Computed values

PET-OMat-S (machine-learned potential) predicts that sodium lithium niobium selenide (NaLiNb₂Se₄) [No. 164] has an elastic constant C44 of 36.04 GPa, a Poisson's ratio (Hill average) of 0.249, a longitudinal speed of sound in a polycrystal of 4.601 km/s, a transverse speed of sound in a polycrystal of 2.660 km/s and an elastic Debye temperature of 325.4 K.

HSE12s gives cesium copper arsenide (CsCuAs) [No. 12] (ε_biax = -1.5% in the (100) plane) a volume of 31.5 Å³ per atom.

HSE06 hybrid DFT gives Na6O2ClBr [Cmmm] a calculated band gap of 3.41 eV.

MACE-MPA-0 (machine-learned potential) gives zinc tungsten oxide (ZnWO₄) [No. 2] a volume of 11.6 Å³ per atom. As measured, ZnWO4 (P2/c) has a volume of 11.07 Å³/atom (293 K, diffraction).

DFT-LDA gives intermetallic CrAl₂ [No. 191] a volume of 13.1 Å³ per atom.

Stillinger-Weber (force field) gives Hg₃Cd₅S₇Se [No. 156] a lowest optical phonon at the zone centre (negative if imaginary) of 25.99 cm⁻¹.

DFT-LDA gives intermetallic Cu₅Al₄ [No. 139] a density of states within about 0.2 eV of the Fermi level of 0.335 states/eV per atom.

WC gives a freestanding sheet of cesium oxide (Cs₂O) (remark: without LO-TO splitting) a highest zone-center phonon of 325 cm⁻¹.